Simulation summary

With DFT-r2SCAN, we obtain for Na3GaCr2Se6 (C2/m) a volume of 21.0 Å³/atom.

With DFT-r2SCAN, we obtain for ScNb₅C₃ (C2/m, No. 12) a volume of 14.5 Å³/atom.

Calculations on TlMn3Se5 (C2/m) with DFT-r2SCAN yield a volume of 22.9 Å³/atom.

With DFT-r2SCAN, we obtain for ScAgInSn (Pmmm, No. 47) a volume of 21.2 Å³/atom.

With DFT-r2SCAN, we obtain for La4Si3 (I-43d) a volume of 29.2 Å³/atom.

With r2SCAN+rVV10, we obtain for FeRuS₂ (P4̄m2, No. 115) a volume of 17.5 Å³/atom.

With r2SCAN+rVV10, we obtain for C₁₈H₁₄N₂S₄ (P2₁/c, No. 14) a volume of 10.9 Å³/atom. As measured, C18H14N2S4 (P21/c) has a volume of 11.28 Å³/atom (295 K, diffraction).

With r2SCAN+rVV10, we obtain for Ba8As5F (I-4) a volume of 33.9 Å³/atom.

With r2SCAN+U, we obtain for Li₈Mn₄O₁₁ (P1, No. 1) a volume of 8.8 Å³/atom.

With r2SCAN+U, we obtain for Li2CaNpF8 (C2) a volume of 12.3 Å³/atom.

Calculations on Fe₄Ge (I4/m, No. 87) with DFT-r2SCAN yield a volume of 12.2 Å³/atom.

With r2SCAN+rVV10, we obtain for Ca3SnI8 (R-3m) a volume of 40.6 Å³/atom.

Calculations on Bi₃O₄F (C2/c, No. 15) with DFT-r2SCAN yield a volume of 17.6 Å³/atom.

With DFT-r2SCAN, we obtain for Sc4Rh2Cu (R-3m) a volume of 18.6 Å³/atom.

With DFT-r2SCAN, we obtain for MgHfIr2 (Fm-3m) a volume of 16.0 Å³/atom.

Calculations on BaPb₂TeO₆ (P2₁/c, No. 14) with DFT-r2SCAN yield a volume of 16.8 Å³/atom.

Calculations on HfVF6 (Fm-3m) with r2SCAN+U yield a volume of 16.9 Å³/atom. In the lab, it shows a volume of 16.25 Å³/atom (diffraction).

Calculations on Ba₂NpTiO₆ (Fm3̄m, No. 225) with r2SCAN+U yield a volume of 14.9 Å³/atom.

With DFT-r2SCAN, we obtain for SrRhPtGe₂ (P4/nmm, No. 129) a volume of 19.2 Å³/atom.

With r2SCAN+rVV10, we obtain for Cu₂CdI₂Br₂ (P2, No. 3) a volume of 29.4 Å³/atom.

Calculations on BaCu(SeO₃)₂ (P2₁/c, No. 14) with DFT-r2SCAN yield a volume of 15.7 Å³/atom. When BaCu(SeO3)2 (C2/c) is measured, the volume is 16.47 Å³/atom (diffraction).

With r2SCAN+U, we obtain for SrMnSi₄O₁₀ (P4/ncc, No. 130) a volume of 13.8 Å³/atom.

Calculations on Hf₂Ni₃Al (P6₃/mmc, No. 194) with DFT-r2SCAN yield a volume of 14.2 Å³/atom.

Calculations on LaZrIn₂ (P4/mmm, No. 123) with DFT-r2SCAN yield a volume of 25.4 Å³/atom.